First-principles data

We ran PET-OMat-S (machine-learned potential) on Na$_5$LiS$_6$ in Amm2, no. 38 and found that its V/N is 22.0 Å3/atom.
When AlB$_3$N$_4$ in Pm, no. 6 (under uniaxial strain of -2% in the [100] direction) is calculated with rev-vdW-DF2, the lattice constant a is 4.382 angstrom, the lattice parameter b is 2.637 angstrom, the unit-cell parameter c is 5.206 angstrom, the volumetric mass density is 3.201 g/cc, the ⟨d$_{NN}$⟩ is 1.541 angstrom and the shortest center-to-vertex distance in the Al coordination polyhedron is 1.819 angstrom.
When AuAgTe$_4$ in P2/c, no. 13 (under uniaxial strain of -0.75% in the [010] direction) is calculated with DFT-r2SCAN (remark: without LO-TO splitting), the top zone-centre optical mode is 170 cm^-1. Experimentally, unstrained AuAgTe4 (P2/c) has a highest zone-centre phonon of 158 cm⁻¹ (300 K, polarized Raman).
We ran rVV10 on ordered Sn$_{0.5}$Ge$_{0.5}$Se$_{0.875}$Te$_{0.125}$ in Pm, no. 6 (under uniaxial strain of +2% in the [100] direction) and found that its V/N is 27.9 Å3/atom.
We ran DFT-PBE on Li3Co4O4F3 in I4/mmm (-1% biaxial strain in the (001) plane) and found that its magnetization M is 0.83 Bohr magnetons per atom.
We ran DFT-HSE06 on ordered Cd$_{0.5}$Zn$_{0.5}$Te in P3m1, no. 156 (biaxially strained by +3% in the (0001) plane) and found that its calculated minimum direct band gap is 1.611 eV.
We ran PBE+D3(BJ) on AlB$_2$N$_2$P in Imm2, no. 44 (-3.6% biaxial strain parallel to (001), zero out-of-plane strain) and found that its average DOS within approximately ±0.2 eV of the Fermi level is 0.096 states/eV per atom.
When orthorhombic perovskite BaTiO$_3$ is calculated with DFT-PBE (remark: doubtful: it includes the strain energy of another functional's geometry), the relative energy vs. the R3m polymorph is 0.55 meV/atom.
We ran DFT (LDA) on InB5N6 in P-6m2 (remark: doubtful) and found that its average DOS within approximately ±0.4 eV of the Fermi level is 0.075 states/eV per atom.
When ordered MgS$_{0.5}$Te$_{0.5}$ in P3m1, no. 156 (biaxially strained by +2.4% in the (11$\bar{2}$0) plane) is calculated with PET-OMAD-S (machine-learned potential), the lowest ω$_{opt}$(Γ) (< 0 if imaginary) is 54.56 cm^-1.
We ran PBE+D3(BJ) on Y$_5$AsSe$_3$Te$_3$ in P3m1, no. 156 (constrained to the Bi$_5$AsSe$_3$Te$_3$ lattice) and found that its ⟨d$_{NN}$⟩ is 2.904 angstrom and its mean radius of the first coordination shell around the yttrium site is 3.062 angstrom.
When an atomically thin sheet of BN (isotropic in-plane strain of +3%) is calculated with DFT-HSE06, the calculated band gap is 5.70 eV.
We ran DFT-PBEsol on seifertite (SiO2) in Pbcn and found that its V/N is 7.7 Å3/atom. In experiments on SiO2 (P3221), the volume is 12.54 Å³/atom (diffraction).
We ran DFT-PBEsol on Mg$_4$Zn$_3$O$_7$ in R$\bar{3}$m, no. 166 (under uniaxial strain of +1.5% in the [0001] direction) and found that its lattice constant a is 2.993 angstrom, its unit-cell parameter c is 51.94 angstrom, its volumetric mass density is 5.012 g/cc, its ⟨d$_{NN}$⟩ is 2.115 angstrom, its shortest center-to-vertex distance in the O coordination polyhedron is 2.104 angstrom and its longest O–X distance (X = first-shell neighbor) is 2.147 angstrom.
When Ag2IBr in P4/mmm is calculated with PBE+D3, the ΔH$_f$ is -0.22 eV/atom.
When an atomically thin sheet of Ba$_3$SnO$_4$ (constrained to the Sr$_3$SnO$_4$ lattice) is calculated with DFT-HSE06, the calculated minimum direct band gap is 1.828 eV.
When Cr$_2$Ti$_2$C$_3$Si in P3m1, no. 156 is calculated with SevenNet-0 (machine-learned potential), the elastic constant C$_{11}$ is 59.87 GPa, the elastic constant C$_{12}$ is 380.0 GPa, the elastic constant C$_{13}$ is 182.9 GPa, the elastic constant C$_{33}$ is 313.2 GPa and the elastic constant C$_{44}$ is 76.01 GPa.
When Y6ScGaN8 in P2/m is calculated with DFT-PBEsol, the calculated band gap is 0.24 eV.
When an atomically thin sheet of ordered Hf$_{0.5}$Zr$_{0.5}$Se$_2$ (isotropic in-plane strain of +2%) is calculated with DFT-PBE (remark: doubtful), the CBM effective mass is 0.34 mₑ.
We ran DFT-PBEsol on AgCuCl$_2$ in P3m1, no. 156 and found that its hole effective mass m$_h$* harmonically averaged over directions is 0.686 mₑ, its VRH shear modulus G is 5.24 GPa, its Young's modulus (Voigt–Reuss–Hill average) is 15.15 GPa, its elastic constant C$_{11}$ is 47.40 GPa and its elastic constant C$_{12}$ is 37.73 GPa.
When ordered Ca$_{0.5}$Sr$_{0.5}$TiO$_3$ in P4mm, no. 99 (+3% biaxial strain parallel to (001), zero out-of-plane strain) is calculated with DFT-PBE, the calculated minimum direct band gap is 2.323 eV.
We ran DFT-PBE on MnFe$_2$CoNi$_8$ in Pmm2, no. 25 (under uniaxial strain of -2.4% in the [010] direction) and found that its longest Co–X distance (X = first-shell neighbor) is 2.560 angstrom and its mean ε$_{trans}$ is 0.905 %.
We ran PET-OMat-S (machine-learned potential) on ordered NbAs$_{0.25}$P$_{0.75}$ in Pmm2, no. 25 and found that its lowest ω$_{opt}$(Γ) (< 0 if imaginary) is 81.88 cm^-1.
When NaTl-type LiAl (under 2.5 GPa) is calculated with DFT-r2SCAN, the average DOS within approximately ±0.2 eV of the Fermi level is 0.119 states/eV per atom and the T$_m$ is 1115 K. Experiment gives LiAl (Fd-3m) at ambient pressure a melting point of 718 °C.